Computed values

At the MACE-MPA-0 (machine-learned potential) level, CoFe$_{14}$Mn (I4/mmm, #139) (remark: without LO-TO splitting) shows a highest-frequency Γ mode without LO–TO splitting of 254 cm^-1.

At the SCAN+rVV10 level, CrMnW$_2$ (Fm$\bar{3}$m, #225) (lattice parameters set to Nb$_2$CrMn values) shows a magnetic moment per atom of 0.42 μB/atom.

At the r2SCAN level, HfSiO4 (I41/amd) (-1% biaxial strain in the (001) plane) shows a strain energy E$_s$ of 3.232 meV atom⁻¹ and a mean in-plane stress (negative in compression) of -4.574 GPa.

Experimentally, unstrained ZnTiO3 (R-3) has a band gap of 3.06 eV. At the HSE06 level, ZnTiO$_3$ (zinc metatitanate) (Pnma, #62) (lattice parameters set to CdTiO$_3$ values) shows a theoretical band gap of 3.80 eV.

According to r2SCAN, SeO3 (Cmcm) (at 2 GPa) has a theoretical smallest valence-to-conduction band gap at the same k-point of 2.616 eV.

At the PET-OMAD-S (machine-learned potential) level, ordered AlAs$_{0.8}$Sb$_{0.2}$ (R$\bar{3}$m, #166) shows a formation energy per atom of -0.18 eV/atom.

Experimentally, unstrained AuBiCa (F-43m) has a volume of 26.80 Å³/atom (diffraction). According to r2SCAN, AuBiCa (P6$_3$mc, #186) (-1.5% isotropic strain within the (0001) plane) has an average volume per atom of 25.8 A^3/atom.

At the r2SCAN level, Bi$_2$In$_5$PSb$_2$ (I$\bar{4}$m2, #119) shows an average volume per atom of 34.4 A^3/atom.

At the r2SCAN level, CrMoO$_8$Sm$_2$ (I$\bar{4}$m2, #119) ([001] axis strained uniaxially by +3%) shows a density of states within about 0.4 eV of the Fermi energy of 0.629 states/eV per atom, a spin polarization around the Fermi energy of 98.39 % and a largest atomic spin magnetic moment of 5.099 μ_B.

According to vdW-DF2, Hf$_3$N$_4$Zr$_2$ (C2/m, #12) (+2.4% isotropic strain within the (001) plane) has a density of states within about 0.2 eV of the Fermi energy of 0.439 states/eV per atom.

At the PET-MAD-S 1.6 (machine-learned potential) level, Na$_2$Se$_4$SiZn (I$\bar{4}$2m, #121) shows an isotropic shear modulus μ (Hill approximation) of 6.08 GPa, an E$_{VRH}$ of 17.28 GPa, a c$_{11}$ of 46.40 GPa, a c$_{12}$ of 37.48 GPa, a c$_{13}$ of 24.17 GPa and a c$_{33}$ of 65.52 GPa.

At the rMS-RPBEl level, GeO$_6$PbTi$_2$ (Fm$\bar{3}$m, #225) (under 8 GPa) shows a theoretical smallest valence-to-conduction band gap at the same k-point of 2.071 eV.

At the TASK level, CaCdPH (P63mc) shows an effective mass of electrons of 0.45 m0.

At the LDA level, CdMgSeTe (Pmn2$_1$, #31) (lattice parameters set to HgMgSeTe values) shows an effective mass of electrons of 0.11 m0.

According to PBEsol, CoMo$_{15}$ (Pm$\bar{3}$m, #221) (+1.5% strain along the [111] axis, no transverse cell relaxation) has a density of states within about 0.4 eV of the Fermi energy of 0.807 states/eV per atom, a spin polarization around the Fermi energy of -3.69 %, a largest atomic spin magnetic moment of 1.280 μ_B, a strain energy E$_s$ of 3.944 meV atom⁻¹ and a uniaxial stress (tension positive) of 5.871 GPa.

At the r2SCAN level, Ti$_4$W$_5$ (P$\bar{3}$m1, #164) (+2% isotropic strain within the (10$\bar{1}$0) plane) shows an average volume per atom of 16.3 A^3/atom.